Calculations on a two-dimensional structure of gallium(II) telluride (GaTe) (both in-plane lattice constants changed by +1.5%) with PBE (remark: without LO-TO splitting) yield a highest phonon wavenumber at q = 0 (without LO–TO splitting) of 271 cm-1.
Calculations on Zr2TaNbN4 (Pmm2) with SevenNet-0 (machine-learned potential) yield a ΔEf of -1.37 eV atom⁻¹.
Calculations on Cu4 In3 O8 Sc1 (C2/m) with LDA yield an electron effective mass of 0.52 m_0.
Calculations on Cd1 O3 Zn2 (I-4m2) (+1.5% biaxial strain in (001), no Poisson relaxation) with PBEsol yield a total energy per atom referenced to zero strain of 4.370 meV per atom and a mean in-plane stress (negative in compression) of 3.716 GPa.
Calculations on W2PtS6 (P3m1) with r²SCAN yield an average DOS within approximately ±0.2 eV of the Fermi level of 0.315 states/eV per atom.
Calculations on TaW7 (C2/m) (-1.5% biaxial strain in the (001) plane) with GFN1-xTB (tight binding) yield a volume of 16.4 Å³ per atom.
With PBE+D3, we obtain for fluorite-type silicon dioxide a volume of 8.1 Å³ per atom. In the lab, SiO2 (P3121) shows a volume of 12.58 Å³/atom (diffraction).
With HSE06, we obtain for Ge1 Ru4 Si1 (P-6m2) a total magnetic moment per atom of 0.55 Bohr magnetons per atom.
Calculations on Ni (Fm-3m) with LDA yield a single-crystal elastic constant C11 of 360.8 GPa, a single-crystal elastic constant C12 of 216.8 GPa, a single-crystal elastic constant C44 of 166.2 GPa, a Poisson's ratio from the Hill-averaged bulk and shear moduli of 0.305, an aggregate compressional wave velocity VP of 6.582 km s⁻¹ and a transverse wave speed cT in a polycrystalline solid of 3.488 km s⁻¹. In experiments on it, the C11 is 261.2 GPa (0 K), the C12 is 154.9 GPa (fcc, 298 K), the C44 is 124.7 GPa (cubic, single crystal, 298 K), the Poisson's ratio is 0.3 (fcc, 298 K), the longitudinal speed of sound is 5.63 km/s (293 K, isotropic solid) and the transverse speed of sound is 3080 m/s (fcc).
With PBEsol, we obtain for Ga2 Ge1 Mg1 N4 (I-4) (biaxial ε∥ = -0.75%, (001) plane) a total energy per atom referenced to zero strain of 0.942 meV per atom and a mean in-plane stress (negative in compression) of -1.796 GPa.
With PBE, we obtain for Al3 Ir2 Mn3 (P-6m2) an average DOS within approximately ±0.2 eV of the Fermi level of 0.599 states/eV per atom, a degree of spin polarisation around EF of -30.26 % and a maximum local spin moment of 3.306 μ_B.
Calculations on Co1 Ir2 Ni1 Si4 (Pm) with MS2 yield a theoretical band gap of 0.00 eV.